Computed values

crystal & space group & method & result & measured \\
\hline
ZrTaPd4 & Cmmm, orthorhombic & r2SCAN & bare intraband plasma frequency ħω_p 4.25 eV; minimum principal-axis bare plasma energy ħω_p,min 3.81 eV; lowest-energy plasmon 11.21 eV; absorptance averaged over the solar spectrum in the opaque limit 52 %; luminous transmittance of a 10 nm thick film 27 %; hyperbolic spectral bandwidth Δ(ħω) 0.00 eV & - \\
RbAu2In2 & C2/m & r2SCAN & bare intraband plasma frequency ħω_p 4.53 eV; minimum principal-axis bare plasma energy ħω_p,min 3.72 eV; lowest-energy plasmon 7.64 eV; Q_LSP (−ε′/ε″) at 633 nm 0.69; absorptance averaged over the solar spectrum in the opaque limit 37 %; luminous transmittance of a 10 nm thick film 38 % & - \\
La2MgBi & P4/mmm, tetragonal & r2SCAN+rVV10 & bare intraband plasma frequency ħω_p 2.53 eV; minimum principal-axis bare plasma energy ħω_p,min 1.87 eV; lowest-energy plasmon 11.32 eV; absorptance averaged over the solar spectrum in the opaque limit 48 %; luminous transmittance of a 10 nm thick film 20 %; hyperbolic spectral bandwidth Δ(ħω) 0.00 eV & - \\
LaMg15 & P-6m2 & r2SCAN & bare intraband plasma frequency ħω_p 3.71 eV; minimum principal-axis bare plasma energy ħω_p,min 2.50 eV; lowest-energy plasmon 10.83 eV; Q_LSP (−ε′/ε″) at 633 nm 1.7; absorptance averaged over the solar spectrum in the opaque limit 17 %; luminous transmittance of a 10 nm thick film 22 % & - \\
Nb5S2 & I4/mmm & r2SCAN+rVV10 & bare intraband plasma frequency ħω_p 3.92 eV; minimum principal-axis bare plasma energy ħω_p,min 2.77 eV; lowest-energy plasmon 21.98 eV; Q_LSP (−ε′/ε″) at 633 nm 0.16; absorptance averaged over the solar spectrum in the opaque limit 39 %; luminous transmittance of a 10 nm thick film 22 % & - \\
VRh & Cmmm & r2SCAN & bare intraband plasma frequency ħω_p 3.53 eV; minimum principal-axis bare plasma energy ħω_p,min 2.99 eV; lowest-energy plasmon 10.65 eV; absorptance averaged over the solar spectrum in the opaque limit 37 %; luminous transmittance of a 10 nm thick film 11 %; hyperbolic spectral bandwidth Δ(ħω) 0.00 eV & - \\
Zr3Pt2AuZn3 & P-62m & r2SCAN & bare intraband plasma frequency ħω_p 3.49 eV; minimum principal-axis bare plasma energy ħω_p,min 2.21 eV; lowest-energy plasmon 13.51 eV; absorptance averaged over the solar spectrum in the opaque limit 42 %; luminous transmittance of a 10 nm thick film 18 %; hyperbolic spectral bandwidth Δ(ħω) 0.00 eV & - \\
Cu4AlSi & Cmcm, orthorhombic & r2SCAN & bare intraband plasma frequency ħω_p 7.00 eV; minimum principal-axis bare plasma energy ħω_p,min 5.63 eV; lowest-energy plasmon 16.76 eV; Q_LSP (−ε′/ε″) at 633 nm 0.51; absorptance averaged over the solar spectrum in the opaque limit 27 %; luminous transmittance of a 10 nm thick film 27 % & - \\
Zr6NiAl2 & P-62m, hexagonal & r2SCAN & bare intraband plasma frequency ħω_p 3.84 eV; minimum principal-axis bare plasma energy ħω_p,min 2.34 eV; lowest-energy plasmon 16.11 eV; Q_LSP (−ε′/ε″) at 633 nm 0.01; absorptance averaged over the solar spectrum in the opaque limit 42 %; luminous transmittance of a 10 nm thick film 22 % & - \\
Zr2Se3 & C2/c & r2SCAN & bare intraband plasma frequency ħω_p 3.99 eV; minimum principal-axis bare plasma energy ħω_p,min 2.42 eV; lowest-energy plasmon 19.20 eV; absorptance averaged over the solar spectrum in the opaque limit 53 %; luminous transmittance of a 10 nm thick film 64 %; hyperbolic spectral bandwidth Δ(ħω) 0.33 eV & - \\
MnNi5Ge & P4/mmm, tetragonal & r2SCAN & bare intraband plasma frequency ħω_p 4.81 eV; minimum principal-axis bare plasma energy ħω_p,min 4.68 eV; lowest-energy plasmon 12.72 eV; Q_LSP (−ε′/ε″) at 633 nm 0.09; absorptance averaged over the solar spectrum in the opaque limit 37 %; luminous transmittance of a 10 nm thick film 17 % & - \\
Ba2Pd4In3Ga & P-4m2 & r2SCAN & bare intraband plasma frequency ħω_p 4.12 eV; minimum principal-axis bare plasma energy ħω_p,min 2.79 eV; lowest-energy plasmon 10.19 eV; Q_LSP (−ε′/ε″) at 633 nm 0.92; absorptance averaged over the solar spectrum in the opaque limit 33 %; luminous transmittance of a 10 nm thick film 41 % & - \\
Pd6AuSb & P-6m2 & r2SCAN & bare intraband plasma frequency ħω_p 2.96 eV; minimum principal-axis bare plasma energy ħω_p,min 2.75 eV; lowest-energy plasmon 21.68 eV; Q_LSP (−ε′/ε″) at 633 nm 0.31; absorptance averaged over the solar spectrum in the opaque limit 36 %; luminous transmittance of a 10 nm thick film 25 % & - \\
W & Im-3m & r2SCAN & bare intraband plasma frequency ħω_p 7.52 eV; lowest-energy plasmon 16.21 eV; absorptance averaged over the solar spectrum in the opaque limit 39 %; luminous transmittance of a 10 nm thick film 17 %; mean interband ε″ (800–2500 nm) 20 & plasma energy 6.2 eV (295 K, Drude fit) \\
MgCuAs2 & Fmmm, orthorhombic & r2SCAN & bare intraband plasma frequency ħω_p 4.34 eV; minimum principal-axis bare plasma energy ħω_p,min 2.46 eV; lowest-energy plasmon 16.62 eV; Q_LSP (−ε′/ε″) at 633 nm 0.44; absorptance averaged over the solar spectrum in the opaque limit 45 %; luminous transmittance of a 10 nm thick film 53 % & - \\
ZnGa3Al2 & P-1 & r2SCAN & bare intraband plasma frequency ħω_p 10.29 eV; minimum principal-axis bare plasma energy ħω_p,min 9.59 eV; lowest-energy plasmon 14.14 eV; Q_LSP (−ε′/ε″) at 633 nm 1.1; absorptance averaged over the solar spectrum in the opaque limit 12 %; luminous transmittance of a 10 nm thick film 7 % & - \\